[HSE06+D3] Bi2SnS4 (R-3m, #166): atomic volume = 24.4 Å^3/atom
[r²SCAN] Ga3S4 (P-3m1, #164): atomic volume = 21.3 Å^3/atom
[r²SCAN] Bi2Se2S (R-3m, #166): atomic volume = 29.2 Å^3/atom
[r²SCAN] BaHgSn (P63/mmc, #194): atomic volume = 34.2 Å^3/atom; vs expt.: volume = 33.17 Å³/atom (diffraction)
[r²SCAN] AgGeSbSe3 (P21/c, #14): atomic volume = 27.8 Å^3/atom
[r²SCAN] Ra6ThO8 (Fm-3m): atomic volume = 24.0 Å^3/atom
[r²SCAN] Hg2Re3O12 (P-3): atomic volume = 22.5 Å^3/atom
[HSE06] Cd2HfNbO6 (R-3): atomic volume = 15.8 Å^3/atom
[r²SCAN] Sm7Ir3O18 (P-1, #2): atomic volume = 13.9 Å^3/atom
[r2SCAN+U+rVV10] TmCuO3 (Pnma): atomic volume = 10.3 Å^3/atom
[r²SCAN] KZr5N6 (P-3m1): atomic volume = 13.1 Å^3/atom
[r2SCAN+rVV10] CuCdBeGaTe4 (I-4): atomic volume = 27.3 Å^3/atom
[r²SCAN] CoNiPt (P3112, #151): atomic volume = 12.4 Å^3/atom
[HSE06] ScCuSn (F-43m, #216): atomic volume = 20.0 Å^3/atom
[r2SCAN+rVV10] CoMoTe4 (R3m, #160): atomic volume = 24.3 Å^3/atom
[r2SCAN+U] La4Ni2ZrTiO12 (P-1): atomic volume = 12.7 Å^3/atom
[r2SCAN+rVV10] Te5S (C2, #5): atomic volume = 32.6 Å^3/atom
[r²SCAN] TlCdO2 (P4/mmm, #123): atomic volume = 14.6 Å^3/atom
[r2SCAN+rVV10] CdZnInOF5 (Pna21, #33): atomic volume = 12.7 Å^3/atom
[r²SCAN] CuAuAs2Te2 (Cc, #9): atomic volume = 25.2 Å^3/atom
[r²SCAN] LiPb2 (P-3m1): atomic volume = 27.1 Å^3/atom
[r²SCAN] LiZrSe2 (Fd-3m): atomic volume = 20.2 Å^3/atom
[r2SCAN+U] MoO3 (Ama2, #40): atomic volume = 13.0 Å^3/atom; vs expt.: MoO3 (Pnma): volume = 12.68 Å³/atom (293 K, diffraction)
[HSE06] Pb3MoO6 (P21/m, #11): atomic volume = 18.9 Å^3/atom
[r2SCAN+rVV10] MgAlSbTe (Pmn21, #31): atomic volume = 31.2 Å^3/atom
[r²SCAN] CrFeNi2B4 (Pmm2): atomic volume = 8.1 Å^3/atom
[r2SCAN+U+rVV10] NbVO4 (I41md, #109): atomic volume = 11.0 Å^3/atom
[r²SCAN] VRuRh5Ir (Immm): atomic volume = 13.6 Å^3/atom
[HSE06] beta-Y2Si2O7: atomic volume = 13.0 Å^3/atom; vs expt.: volume = 12.91 Å³/atom (100 K, diffraction)
[r²SCAN] Nb2Ge (Pnma, #62): atomic volume = 17.1 Å^3/atom
[r²SCAN] Hf2GeN4 (Fd-3m, #227): atomic volume = 12.2 Å^3/atom
[r2SCAN+rVV10] ordered Hg0.25Cd0.75Se (P-43m, #215): atomic volume = 28.5 Å^3/atom